DFT results

| Formula | Space group | Case | Theory | Remark | Result | measured |
|---|---|---|---|---|---|---|
| AuAg | R-3m, #166 | In_Ag defect, sublattice concentration 1/16 | DFT (PBEsol) | - | lattice constant a 2.885 Å; lattice constant c 14.09 Å; mean distance from the doped site to its 12 nearest neighbours 2.903 Å; change in volume per atom 0.682 % | - |
| AuPd | - | slab cut parallel to the (001) plane, approx. thickness: 12 Å, orientation: {111} (parent cubic basis), substitution: Ni for outermost Pd | DFT (PBEsol) | - | density of states within about 0.2 eV of the Fermi level 1.128 states/eV per atom; spin polarisation near the Fermi level -62.62 %; largest spin moment on one atom 0.666 μB | - |
| Al2MgO4 spinel | - | - | DFT-LDA | - | volume 9.3 Å³/atom | volume 9.42 Å³/atom (diffraction) |
| Al2PtCo | Pmc21, #26 | - | SevenNet-0 (machine-learned potential) | doubtful: it relaxed to a cell whose proportions differ from the given one's by over 8% | energy of formation -0.72 eV/atom | - |
| GaAlSc2O6 | R3, #146 | - | SevenNet-0 (machine-learned potential) | - | shear modulus (Hill average) 83.55 GPa; Young's modulus (Hill average) 219.6 GPa; highest zone-centre vibration of the computed cell 657.7 cm⁻¹; energy of mixing from ScAlO3 and ScGaO3 in the R-3 structure 0.874 meV/atom; Poisson's ratio (Hill average) 0.314; longitudinal speed of sound in a polycrystal 8.364 km/s | - |
| GaAlN2 | P3m1, #156 | neutral Al_Ga defect (site 2 of 2), 32-atom cell, μi = μi(pure element) | MS2 | doubtful: it includes the strain energy of another functional's geometry | defect formation energy -2.19 eV | - |
| rock-salt BiLu | - | (001) facet, slab thickness = 12.3 Å | r2SCAN meta-GGA | - | calculated band gap 0.00 eV | bulk BiLu (Fm-3m): band gap 0 eV (metallic, no gap) |
| MoW2SiGe5 | C2, #5 | - | DFT (PBE) | - | energy of mixing from W2MoSi6 and W2MoGe6 in the C222 structure 18.24 meV/atom | - |
| Sn3ZrSe7S | Cm, #8 | - | HSE06 hybrid DFT | - | calculated band gap 0.89 eV | - |
| Nb3AlC2 | P63/mmc | Ga substituting for Al, 25% Ga | DFT (PBE) | - | density of states within about 0.4 eV of the Fermi level 0.310 states/eV per atom | - |
| CuPt-ordered In2AsSb | R3m, #160 | (11-20) facet, slab thickness = 6.7 Å | DFT (PBEsol) | - | electron affinity 4.55 eV | - |
| WRu2IrO8 | Cmmm | neutral O vacancy (next to 2 Ru and 1 W), 24-atom cell | LAK | - | density of states within about 0.4 eV of the Fermi level 0.527 states/eV per atom | - |